compound & space group & theory & result & experiment \\
\hline
B5 Li1 Na2 O14 P2 & P2₁/m, no. 11 & HSE & calculated Eg (direct) 7.26 eV; calculated band gap including spin-orbit coupling 7.26 eV & - \\
C₁₆H₂₀MnN₁₀O₄S₂ & P1̄, no. 2 & HSE & calculated Eg (direct) 3.33 eV & - \\
Ce1 K3 Se6 Y2 & C2/m, no. 12 & HSE & calculated Eg (direct) 3.12 eV & - \\
TlSbH2Cl8 & P-1 & r²SCAN+rVV10 & calculated Eg (direct) 2.48 eV; calculated band gap including spin-orbit coupling 2.44 eV & - \\
ordered Rb₁.₅K₀.₅AgSb & Pm, no. 6 & HSE & calculated Eg (direct) 1.84 eV; calculated band gap including spin-orbit coupling 1.72 eV; calculated minimum vertical band gap in the presence of SOC 1.81 eV & - \\
Na1 O10 V4 & P1̄, no. 2 & HSE & calculated Eg (direct) 1.87 eV & - \\
KInF3 & C2/m & HSE & calculated Eg (direct) 4.43 eV; calculated band gap including spin-orbit coupling 3.89 eV & - \\
BaAg2(CO3)2 & P-3 & r²SCAN+rVV10 & calculated Eg (direct) 3.37 eV & - \\
Ba1 Bi1 Cl1 O2 & Cmcm, no. 63 & GW (G0W0 from r²SCAN) & calculated Eg (direct) 5.04 eV; Z(VBM) 0.78; quasiparticle weight at the conduction band minimum 0.84; calculated band gap including spin-orbit coupling 4.71 eV; calculated minimum vertical band gap in the presence of SOC 4.74 eV & band gap = 3.71 eV (powder, UV-vis diffuse reflectance) \\
Ag2 Cl6 Cu1 Mg1 & P1, no. 1 & HSE & calculated Eg (direct) 1.99 eV & - \\
Li2 Mg2 O6 Te1 & C2/m, no. 12 & HSE & calculated Eg (direct) 5.51 eV; calculated band gap including spin-orbit coupling 5.09 eV; calculated minimum vertical band gap in the presence of SOC 5.52 eV & - \\
LiScCoSb & F-43m & HSE & calculated Eg (direct) 1.63 eV; calculated band gap including spin-orbit coupling 1.31 eV; calculated minimum vertical band gap in the presence of SOC 1.59 eV & - \\
alluaudite-like Na₃In₂(PO₄)₃ & - & r²SCAN & calculated Eg (direct) 4.26 eV & - \\
Br1 Cl1 K1 & C2/m, no. 12 & HSE & calculated Eg (direct) 3.60 eV; calculated band gap including spin-orbit coupling 3.53 eV & - \\
CuAu-I-type GaSb₀.₅As₀.₅ & - & GW (G0W0 from r²SCAN) & calculated Eg (direct) 0.69 eV; Z(VBM) 0.75; quasiparticle weight at the conduction band minimum 0.76; calculated band gap including spin-orbit coupling 0.51 eV; calculated minimum vertical band gap in the presence of SOC 0.51 eV & GaSb0.5As0.5 (alloy, F-43m): band gap = 0.81 eV \\
Ca1 Hg2 O6 Te1 & R3̄, no. 148 & HSE & calculated Eg (direct) 2.30 eV; calculated band gap including spin-orbit coupling 2.22 eV; calculated minimum vertical band gap in the presence of SOC 2.22 eV & - \\